DFT results

formula; space group; case; experiment; functional; remark; ω_max(Γ) [cm^-1]
ordered Si₀.₅Ge₀.₅; No. 156; +3% biaxial strain in the (0001) plane; Si0.5Ge0.5 (diamond-type random alloy, Fd-3m): highest zone-centre phonon = 490 cm⁻¹ (film, 300 K, Raman scattering); LDA; without LO-TO splitting; 472
ordered Ba₀.₅Sr₀.₅NbO₃; No. 225; -; -; MACE-MPA-0 (machine-learned potential); without LO-TO splitting; 657
NiCl₂ (nickel chloride); -; freestanding sheet; -; PBE; without LO-TO splitting; 269
Hf3ZrC4; P4/mmm; on the lattice of Hf3TiC4; -; PBEsol; without LO-TO splitting; 669
ordered PbHf₀.₅Ti₀.₅O₃; No. 160; -; -; MACE-MPA-0 (machine-learned potential); without LO-TO splitting; 766
ordered Sn₀.₅Si₀.₅O₂; No. 65; +0.5% biaxial strain in the (001) plane; -; PBEsol; without LO-TO splitting; 816
PbAl₂ZrO₆; No. 155; -; -; SevenNet-l3i5 (machine-learned potential); without LO-TO splitting; 740
Sc2GeSiO7; Cm; -; -; SevenNet-l3i5 (machine-learned potential); without LO-TO splitting; 1038